Simulation summary

Crystal & Space group & Case & Theory & Remark & Result & measured \\
\hline
ordered Mg$_{0.5}$Cd$_{0.5}$Te & R3m & (0001) in-plane biaxial strain of -1% & DFT (PBEsol) & - & lattice parameter a 4.533 Å; c-axis lattice parameter 22.54 Å; crystal density 4.869 g/cm^3; average nearest-neighbour interatomic distance 2.784 Å; shortest Te–X distance (X in the first shell) 2.775 Å; distance from tellurium to the furthest atom in its first coordination sphere 2.807 Å & - \\
InNbO4 & Cmmm & +2.4% biaxial strain in the (010) plane & DFT (PBEsol) & - & lattice parameter a 6.925 Å; unit-cell parameter b 6.884 Å; c-axis lattice parameter 3.210 Å; crystal density 5.896 g/cm^3; average nearest-neighbour interatomic distance 2.031 Å; shortest In–X distance (X in the first shell) 2.185 Å & - \\
WSSe & P3m1 & +0.75% uniaxial strain parallel to [11$\bar{2}$0] & DFT (PBE) & - & calculated VBM–CBM gap 0.74 eV & WSSe (P3m1): optical gap 1.84 eV (film, 1 layer, photoluminescence band centre) \\
ordered Cd$_{0.5}$Hg$_{0.5}$Te & P$\bar{6}$m2 & Amm2 symmetry before relaxation & DFT (PBEsol) & - & average v$_{F}$ 3.493 10⁵ m/s; ΔE relative to P$\bar{6}$m2 -1.32 meV atom⁻¹ & - \\
CaBaSn2O6 & P4/mmm & - & MS2 & doubtful & directionally averaged hole effective mass (harmonic mean) 1.688 m₀ & - \\
Sn$_{6}$SiO$_{8}$ & P6$_{3}$mc & - & PET-OMat-S (machine-learned potential) & - & cell volume per atom 19.0 Å³/atom & volume 18.77 Å³/atom (diffraction) \\
C2GeSi5 & Cm & - & LAK & - & DOS within ~0.2 eV of E$_{F}$ 0.169 states/eV per atom & - \\
rock-salt barium monoselenide & - & under 0.5 GPa & HSE06@PBE & - & calculated VBM–CBM gap 2.68 eV & BaSe (Fm-3m) at ambient pressure: band gap 3.58 eV \\
SnZnCdO$_{4}$ & Imma & -4.5% uniaxial strain parallel to [100] & DFT (PBEsol) & - & lattice parameter a 5.893 Å; unit-cell parameter b 6.452 Å; c-axis lattice parameter 9.259 Å; crystal density 6.801 g/cm^3; average nearest-neighbour interatomic distance 2.045 Å; shortest Zn–X distance (X in the first shell) 1.976 Å & - \\
K6BiSbO8 & P2 & - & DFT (PBE) & - & calculated VBM–CBM gap 0.76 eV & - \\
wurtzite BeTe & P63mc & -1.2% biaxial strain in the (0001) plane & GFN1-xTB (tight binding) & - & ΔE vs. the undeformed cell 4.197 meV atom⁻¹; half-trace of the in-plane stress tensor (compression negative) -2.682 GPa & - \\
Co2FeAl & Fm-3m & - & vdW-DF-cx & - & average v$_{F}$ 5.989 10⁵ m/s; max. atomic spin moment m$_{s}$ 2.780 Bohr magnetons & CoFe0.5Al0.5 (Pm-3m): ordered moment 2.68 μB (film, 10 nm, for Fe, 300 K, XMCD sum rules) \\
B2AsP & R3m & - & HSE06 hybrid DFT & - & calculated VBM–CBM gap 1.81 eV & - \\
fcc iridium & - & - & DFT-LDA & - & bulk modulus B$_{0}$ 401 GPa & bulk modulus 355 GPa (fcc, 300 K) \\
V$_{2}$TiTaO$_{8}$ & Cm & (001) in-plane biaxial strain of -2% & PBEsol0 & - & max. atomic spin moment m$_{s}$ 1.366 Bohr magnetons & - \\
cubic strontium zirconium oxide & Pm$\bar{3}$m & - & HSE06@PBE & - & calculated direct band gap 5.585 eV & - \\
KVO2 & P4/mmm & - & DFT (PBEsol) & - & magnetic moment per atom 0.50 μB/atom & - \\
Ti2CaBaO6 & P4/mmm & biaxially strained by +1.2% in the (110) plane & rigid-ion Morse (force field) & - & ΔE vs. the undeformed cell 3.702 meV atom⁻¹; half-trace of the in-plane stress tensor (compression negative) 4.020 GPa & - \\
boron nitride (BN) & P$\bar{6}$m2 & -1.5% uniaxial strain parallel to [11$\bar{2}$0] & rev-vdW-DF2 & - & lattice parameter a 2.508 Å; c-axis lattice parameter 6.474 Å; crystal density 2.360 g/cm^3; average nearest-neighbour interatomic distance 1.437 Å; shortest B–X distance (X in the first shell) 1.437 Å; distance from boron to the furthest atom in its first coordination sphere 1.449 Å & unstrained BN (phase not stated): density 2.27 g/cm³ (ceramic); unstrained BN (α, hexagonal, P-6m2): a = 2.504, c = 6.661 Å \\
FeCoN$_{2}$ & P$\bar{4}$m2 & - & PET-OMat-S (machine-learned potential) & without LO-TO splitting & highest Γ-point phonon frequency 611 1/cm & - \\
In2SbBi & P21/m & +0.8% biaxial strain in the (001) plane & DFT (PBE) & - & cell volume per atom 31.3 Å³/atom & - \\
CuNi & C2/m & +2.4% uniaxial strain parallel to [010] & DFT-LDA & - & cell volume per atom 10.5 Å³/atom & - \\
TiVSSe$_{3}$ & P3m1 & - & rev-vdW-DF2 & - & DOS within ~0.2 eV of E$_{F}$ 0.430 states/eV per atom; near-E$_{F}$ spin polarization 19.04 %; max. atomic spin moment m$_{s}$ 0.976 Bohr magnetons & - \\
ordered Ge$_{0.4}$Si$_{0.6}$ & C2/m & (001) in-plane biaxial strain of -1% & DFT-LDA & - & calculated VBM–CBM gap 0.30 eV & - \\
Mg3InGaO6 & R3m & -4.5% uniaxial strain along [0001] & DFT (PBEsol) & - & avg. transverse strain ε$_{T}$ 1.412 % & - \\
ordered Ge$_{0.875}$Si$_{0.125}$ & P3m1 & - & DFT-LDA & - & lattice parameter a 3.951 Å; c-axis lattice parameter 12.97 Å; crystal density 5.082 g/cm^3; average nearest-neighbour interatomic distance 2.412 Å & - \\
NbBiPb$_{2}$O$_{6}$ & Amm2 & - & r2SCAN meta-GGA & - & lattice parameter a 8.037 Å; unit-cell parameter b 6.402 Å; c-axis lattice parameter 6.606 Å; crystal density 7.937 g/cm^3; average nearest-neighbour interatomic distance 2.064 Å & - \\
Nb$_{3}$TaAs$_{2}$Sb$_{2}$ & Cm & - & DFT (PBE) & - & crystal density 9.073 g/cm^3; average nearest-neighbour interatomic distance 2.671 Å; lattice parameter a 12.48 Å; unit-cell parameter b 3.588 Å; c-axis lattice parameter 7.270 Å; lattice angle β of the conventional cell 106.5 ° & - \\
Ta$_{2}$SrBaO$_{6}$ & Amm2 & under 4 GPa & r2SCAN meta-GGA & doubtful & density of states at the Fermi level 0.241 states/eV per atom & - \\
Fe2P-type barium dichloride & - & -1.5% strain along [11$\bar{2}$0], no Poisson relaxation & DFT (PBEsol) & - & lowest zone-center optical phonon frequency (negative if imaginary) 44.24 1/cm & - \\
β-trisilicon tetranitride & - & +2.25% shear, axes [11$\bar{2}$0] and [1$\bar{1}$00] & SevenNet-0 (machine-learned potential) & - & ΔE vs. the undeformed cell 1.841 meV atom⁻¹; shearing stress 2.481 GPa & - \\
Ni$_{2}$YLaSe$_{6}$ & P4/mmm & - & r2SCAN meta-GGA & - & DOS within ~0.2 eV of E$_{F}$ 0.553 states/eV per atom & - \\